DFT results

Formula; Symmetry; Case; Method; Remark; Result; experiment
TaWB2; Amm2, No. 38; -; r2SCAN; -; formation energy -0.6 eV per atom; -
ordered Hf0.5Zr2.5N2; C2/m, No. 12; -; r2SCAN; -; "shear modulus 95 GPa; Young's modulus 245 GPa"; -
ScAsS3; Pnma, No. 62; -; HSE06; -; calculated least direct gap 1.71 eV; -
Sc2HfTaOs4; P4/mmm; -; PBEsol; -; resistivity at 300 K of a square wire 8 nm wide 19.1 μΩ cm; -
Ca2Pr4Zn3; I4/mmm, No. 139; -; r2SCAN; -; volume 31 Å³ per atom; -
ZrGeSi; Cmcm; (010) surface; r2SCAN; -; surface energy 1.8 J/m²; -
BONH2; P21/c, No. 14; -; r2SCAN; -; bulk modulus 17 GPa; -
LiZr3TaN6; C2, No. 5; -; r2SCAN; -; calculated least direct gap 1.13 eV; -
SnO2 (tin dioxide); Pbca, No. 61; temperature: 300; r2SCAN; -; lattice thermal conductivity along c at 300 K by the Boltzmann equation in r2SCAN 19.88 W/(m K); SnO2 (P42/mnm): thermal conductivity = 98 W/(m K) (along c, 300 K)
Cu2HgSnTe4 (1 0 1); I-4, No. 82; -; r2SCAN+rVV10; -; surface energy 0.5 J/m²; -
Sm7Ir3O18; P-1, No. 2; -; HSE06; 4f levels left out; calculated band gap 0.2 eV; -
NiAs-type MgS; P63/mmc; -; G0W0@r2SCAN; -; "calculated least direct gap by G0W0 with spin-orbit coupling 5.54 eV; calculated excess of the least direct gap over the band gap by G0W0 with spin-orbit coupling 0.12 eV"; -